HSEsol predicts that CuAu-type In0.5Ga0.5P has an average volume per atom of 22.4 A^3/atom. r2SCAN+rVV10 predicts that triclinic Bi24AuSb7S48 (P1, #1) has an average volume per atom of 26.2 A^3/atom. r2SCANh predicts that Sc8OsAu2 (C2/m) has an average volume per atom of 21.1 A^3/atom. Experimentally, DyCoSi (Pnma) has a volume of 16.86 Å³/atom (diffraction). r2SCAN gives DyCoSi (Pnma) an average volume per atom of 16.5 A^3/atom. r2SCAN gives Zn2SnO4 (P4122) an average volume per atom of 11.6 A^3/atom. Experimentally, TiHg (P4/mmm) has a volume of 18.29 Å³/atom (diffraction). revTPSS gives TiHg (P4/mmm) an average volume per atom of 18.2 A^3/atom. vdW-DF3-opt2 gives tetragonal Ba2Ga (I4/mmm, #139) an average volume per atom of 41.0 A^3/atom. r2SCAN predicts that triclinic Zr7O8N4 (P1, #1) has an average volume per atom of 12.2 A^3/atom. As measured, C4H2O3 (P212121) has a volume of 11.48 Å³/atom (130 K, diffraction). r2SCAN+rVV10 gives C4H2O3 (P212121) an average volume per atom of 10.8 A^3/atom. r2SCAN+rVV10 gives trigonal Zr9Te17 (P3m1, #156) (no spin) an average volume per atom of 32.3 A^3/atom. r2SCAN predicts that Hf2ReN2 (I4/mmm) has an average volume per atom of 12.4 A^3/atom. r2SCAN predicts that hexagonal Y2CTe (P6_3/mmc, #194) has an average volume per atom of 22.4 A^3/atom. r2SCAN+rVV10 gives AgAuI4 (C2/c) an average volume per atom of 33.6 A^3/atom. r2SCAN+rVV10 gives orthorhombic Sn2SiSe6 (Ibam, #72) an average volume per atom of 30.5 A^3/atom. r2SCAN predicts that tetragonal Ta4NbW4 (I4/mmm, #139) has an average volume per atom of 16.9 A^3/atom. r2SCAN gives pyrochlore Lu2Hf2O7 (Fd-3m) an average volume per atom of 12.7 A^3/atom.